First-principles data

According to HSE06, PbVO$_{2}$ in R-3m, no. 166 (-1% axial strain in the [11-20] direction) has a largest spin moment on one atom of 1.689 μB. According to r2SCAN, cubic perovskite NbCaO$_{3}$ in Pm-3m, no. 221 has a bulk modulus of 194 GPa. According to r2SCAN, Al2BP3 in P3m1 (+2% uniaxial strain along [0001]) has an energy relative to the unstrained cell of 4.823 meV/atom and a uniaxial stress, positive in tension of 4.423 GPa. At the MN15-L level, α-O in C2/m (at 3 GPa) shows a theoretical band gap of 1.5 eV. According to WC, ZnPb$_{3}$Se$_{4}$ in Amm2, no. 38 has a lowest optical phonon at the zone centre (negative if imaginary) of 32.17 cm⁻¹. At the PBEsol level, SnHfCd$_{2}$O$_{6}$ in R3, no. 146 shows a formation energy of -2.0 eV/atom. At the SevenNet-l3i5+D3(BJ) (machine-learned potential) level, ordered Ba$_{0.5}$Ca$_{0.5}$F in R-3m, no. 166 (+1.6% axial strain in the [11-20] direction) (remark: without LO-TO splitting) shows a highest zone-center phonon of 322 cm-1. In the lab, ZnAl2O4 (Fd-3m) shows a Young's modulus of 282 GPa (polycrystal). In the lab, ZnAl2O4 (gahnite, Fd-3m) shows a shear modulus of 95.1 GPa (Voigt-Reuss-Hill average, Brillouin scattering). According to PBEsol, zinc aluminate in Cmcm, no. 63 has a hole mass (harmonic mean over directions) of 1.412 m_e, a shear modulus (Hill average) of 71.85 GPa, a Young's modulus (Hill average) of 193.9 GPa, a Poisson's ratio (Hill average) of 0.350 and a longitudinal speed of sound in a polycrystal of 7.875 km/s. At the PBEsol level, BaTiN2 in P4/nmm shows an elastic Debye temperature of 393.4 K. At the PBEsol level, ordered Ga$_{0.5}$Al$_{0.5}$O in R-3m, no. 166 (-1.2% axial strain in the [1-100] direction) shows a density of states within about 0.2 eV of the Fermi level of 0.021 states/eV per atom, an energy relative to the unstrained cell of 1.454 meV/atom and a uniaxial stress, positive in tension of -3.788 GPa. According to PBEsol, SnAlSr in P-6m2, no. 187 has a lowest optical phonon at the zone centre (negative if imaginary) of -29.75 cm⁻¹. According to PBEsol, ZnSr$_{3}$O$_{4}$ in Cmmm, no. 65 has an electron effective mass of 0.30 m_e. According to HSE06, B$_{3}$P$_{2}$Sb in P-4m2, no. 115 has a formation energy of -0.1 eV/atom. At the HSE06 level, Al$_{3}$RhZr$_{3}$Ge$_{2}$ in P-62m, no. 189 (remark: doubtful: it includes the strain energy of another functional's geometry) shows a formation energy of -0.9 eV/atom. According to RPA@r²SCAN, beryllium monoxide in I4/m, no. 87 has an energy relative to the zinc blende structure of 108.3 meV/atom. According to r2SCAN, Zn$_{2}$Pd$_{2}$La$_{4}$BC in I4/mmm, no. 139 (-2.4% axial strain in the [100] direction) (remark: without LO-TO splitting) has a highest zone-center phonon of 795 cm-1. At the PBEsol level, Sr2PdCuN in P4/mmm shows a resistivity times mean free path, ρλ (in the basal plane) of 59.39 10⁻¹⁶ Ω m², a resistivity times mean free path, ρλ (along c) of 25.87 10⁻¹⁶ Ω m², a Poisson's ratio (Hill average) of 0.271, a longitudinal speed of sound in a polycrystal of 4.474 km/s, a transverse speed of sound in a polycrystal of 2.506 km/s and an elastic Debye temperature of 305.4 K. According to PBEsol, Sn$_{2}$AgAlSr in I-4m2, no. 119 has a formation energy of -0.3 eV/atom. According to LDA (VWN), Ca$_{4}$Po$_{3}$Te in Pm-3m, no. 221 (biaxially strained by +1.2% in the (001) plane) has a theoretical band gap of 1.4 eV. At the AM05 level, Ga$_{2}$AlP$_{2}$Sb in Cm, no. 8 (biaxially strained by -1% in the (100) plane) shows a theoretical smallest direct gap of 0.767 eV. According to PBEsol, K2BaMo2O8 in R-3m (remark: doubtful) has a hole mass (harmonic mean over directions) of 4.138 m_e. At the HSE06+D3 level, sulfur(IV) oxide in Aea2, no. 41 shows a theoretical band gap of 4.5 eV. According to PBEsol, dilithium peroxide in P4$_{2}$/mnm, no. 136 has a mean electronic relative permittivity of 2.594, a long-wavelength refractive index (mean over directions) of 1.611 and a birefringence (extraordinary less ordinary index) of -0.146. At the r2SCAN level, ordered Cs$_{0.75}$Rb$_{0.25}$Br in Cmmm, no. 65 shows a lattice constant a of 10.23 Å, a lattice constant b of 14.45 Å, a lattice constant c of 5.103 Å, a density of 3.541 g/cm³, a mean distance to the nearest neighbour of 3.575 Å and a shortest distance from Cs to its first shell of neighbours of 3.613 Å. At the HSE06 level, ordered BaS$_{0.5}$Se$_{0.5}$ in R-3m, no. 166 (-0.8% axial strain in the [0001] direction) shows a theoretical band gap of 3.0 eV. At the r²SCAN+D3(BJ) level, Sn$_{2}$TiS$_{6}$ in C2/m, no. 12 (remark: doubtful) shows an electron effective mass of 0.99 m_e. According to r2SCAN, TiAl$_{2}$MgO$_{6}$ in R-3, no. 148 (remark: without LO-TO splitting) has a highest zone-center phonon of 693 cm-1. At the r2SCAN level, In$_{2}$LiKSe$_{4}$ in I-4, no. 82 (remark: doubtful: two programs disagree under PBEsol) shows a lattice constant c of 9.772 Å. At the PBEsol level, V$_{2}$LaSi$_{2}$C in P4/mmm, no. 123 (in the unit cell of LaMo$_{2}$Si$_{2}$C) shows a resistivity at 300 K of 47 μΩ cm. According to r²SCAN+SOC, V3GaC2 in P63/mmc has a formation energy of -0.6 eV/atom. At the r2SCAN level, Au$_{3}$Li$_{2}$CsBr$_{6}$ in C2/m, no. 12 shows a mean electronic relative permittivity of 3.288 and a long-wavelength refractive index (mean over directions) of 1.813. At the PBEsol level, Sr2AgZn in P4/mmm shows a bulk modulus of 30 GPa.